Calculated properties

compound & space group & system & experiment & method & remark & result \\
\hline
SrReO$_{3}$ & C2/m & - & - & PBEsol & - & θ$_{D}$^el 322.6 K \\
K$_{2}$BC$_{3}$N$_{3}$ & Fdd2 & oxygen on the nitrogen site (ON) (5-fold site), 1 out of 12 & - & r²SCAN+D3(BJ)-ATM & - & total spin moment per cell 1 μB; maximum local spin moment 0.217 μB \\
wurtzite InP & P6$_{3}$mc & nickel on the indium site (NiIn), 1 out of 18 & InP (P63mc): band gap 1.42 eV (nanostructure, 300 K, photoluminescence) & DD-r²SCANH & - & calculated largest eigenvalue gap in the neighborhood of the Fermi level 0.493 eV \\
MnFe$_{2}$PdNi$_{2}$ & - & (110)-cut slab, thickness ~7 Å, Pt replacing the outermost Mn atoms & - & r2SCAN & - & total magnetic moment per atom 1.71 Bohr magnetons per atom \\
Fe3Co5 & P4mm & Mo substituting for Fe (site 1 of 3), 1 in 12 & - & vdW-DF2 & - & near-Fermi-level density of states (DOS, window half-width ≈ 0.4 eV) 1.224 states/eV per atom; spin polarization ratio near the Fermi energy -56.21 %; total spin moment per cell 59.51 μB; maximum local spin moment 2.694 μB \\
orthorhombic SrSnO3 & Pnma & P substituting for O (5-fold site), 1 in 24 & - & HSE06 & - & unit-cell edge length a 5.808 Å; lattice constant b 8.125 Å; cell parameter along the c axis 5.806 Å; ⟨d⟩ from the doped site to its 2 NNs 2.375 Å; relative change in volume per atom 3.886 % \\
LiNbOsSn & F-43m & - & - & PET-MAD-S 1.6 (machine-learned potential) & - & B$_{0}$ 164 GPa \\
Y3Rh2NiIn3 & P-62m & (10-10) surface, 19.3 Å film & - & r²SCAN+rVV10 & - & vacuum work function 3.40 eV \\
Sc$_{4}$O$_{5}$ & I4/m & - & - & PBEsol & - & near-Fermi-level density of states (DOS, window half-width ≈ 0.4 eV) 0.296 states/eV per atom \\
CaFe$_{2}$SiP & I4mm & - & - & r2SCAN & - & volume per atom 14.6 Å³ per atom \\
Pb8Se3Te2S3 & P2/m & - & - & PBEsol & doubtful: two programs disagree under PBEsol & real refractive index (589 nm) 5.893 \\
BaCu$_{2}$Sb$_{2}$Se$_{6}$ & P-1 & arsenic on the selenium site (AsSe) (next to 1 Cu and 2 Sb), 1 out of 18 & - & MACE-MPA-0 (machine-learned potential) & - & substitution energy 0.87 eV \\
Ag$_{4}$Cu & P4/nmm & - & - & r2SCAN & - & unit-cell edge length a 2.894 Å; cell parameter along the c axis 19.28 Å; theoretical density 10.18 g/cm^3; average nearest-neighbour interatomic distance 2.765 Å; minimum nearest-neighbour distance 2.679 Å \\
RuIr$_{2}$Co(110) & P4/mmm & 3.8 Å slab & - & HSE06 & doubtful: the cells may be in different spin or electronic states, so their differences needn't come from the stated change & total magnetic moment per atom 1.12 Bohr magnetons per atom \\
MnFeAl2 & - & (110) film, about 8 Å thick & - & PBEsol & - & unit-cell edge length a 4.061 Å; lattice constant b 5.834 Å; average nearest-neighbour interatomic distance 2.469 Å; thickness t measured between outermost atomic centres 6.593 Å \\
Y$_{2}$ScAlO$_{6}$ & P2$_{1}$/c & - & - & WC & - & conduction-band effective mass 1.26 m_0 \\
HfCo2Al5 & I4/mmm & Au substituting for Co, 1 in 8 & - & r2SCAN & - & near-Fermi-level density of states (DOS, window half-width ≈ 0.4 eV) 0.377 states/eV per atom \\
Co3Pt2Ni3 & P-4m2 & neutral Pt-on-Co antisite (next to 2 Co, 6 Ni and 4 Pt), 32-atom cell & - & PBEsol & - & near-Fermi-level density of states (DOS, window half-width ≈ 0.4 eV) 1.227 states/eV per atom; spin polarization ratio near the Fermi energy -50.32 %; total spin moment per cell 30.39 μB; maximum local spin moment 1.835 μB \\
LaGaGe & P3m1 & - & - & HSE06 & - & calculated energy gap between occupied and unoccupied states 0.000 eV \\
Rb3TaSe2Po2 & Fmm2 & (110) surface, 8.5 Å film & - & r2SCAN & - & γ$_{surf}$ 0.17 J m-2 \\
Nb$_{2}$Ni & I4/mcm & - & - & SevenNet-0 (machine-learned potential) & - & formation energy from the elements -0.20 eV atom⁻¹ \\
Hf$_{2}$SnSe$_{5}$Te & Cm & isolated sheet, 1L & - & rVV10 & - & formation energy from the elements -0.77 eV atom⁻¹ \\
PtCu3 & I4/mmm & Pd substituting for Cu (site 2 of 2), 1 in 24 & - & r²SCAN+SOC & doubtful: it includes the strain energy of another functional's geometry & substitution energy 0.15 eV \\
Nb4GaC2 & R-3m & neutral Ga-on-C antisite, 28-atom cell, from the pure elements & - & r²SCAN+SOC & - & defect formation enthalpy ΔH$_{f}$ 4.97 eV \\
TaRu3Si2 & P4/mmm & (101) surface, 11.1 Å film & - & r2SCAN & - & γ$_{surf}$ 2.67 J m-2 \\
FeCoNiB$_{3}$ & Cm & neutral nickel vacancy (VNi) (site 1 of 2), 36-atom simulation cell, with respect to the elemental phases & - & PBEsol & - & defect formation enthalpy ΔH$_{f}$ 2.05 eV \\
ordered Sn$_{0.6}$Ge$_{0.4}$ & C2 & antimony on the tin site (SbSn) (site 1 of 6), 1 out of 18 & - & LDA & - & near-Fermi-level density of states (DOS, window half-width ≈ 0.4 eV) 0.157 states/eV per atom \\
SrCo$_{2}$PAs & I4mm & - & - & PBEsol+DMFT & - & calculated band gap 0.00 eV \\
BaFeCoP$_{2}$(100) & I-4m2 & 7.4 Å slab & - & r2SCAN & doubtful & near-Fermi-level density of states (DOS, window half-width ≈ 0.2 eV) 0.389 states/eV per atom; spin polarization ratio near the Fermi energy -19.59 %; maximum local spin moment 2.396 μB \\
CsBiSTe & R3m & - & - & HSE06 & - & B$_{0}$ 31 GPa \\
Mg$_{4}$In$_{2}$N & I4$_{1}$/amd & neutral indium vacancy (VIn), 28-atom simulation cell & - & v2-sregTM & - & near-Fermi-level density of states (DOS, window half-width ≈ 0.4 eV) 0.242 states/eV per atom \\
CsKZnSn & Amm2 & neutral cesium vacancy (VCs), 32-atom simulation cell & - & PBEsol & doubtful: the moment doesn't fit the electron count, so bands are partly filled on this k-mesh & total spin moment per cell 0.748 μB; maximum local spin moment 0.034 μB \\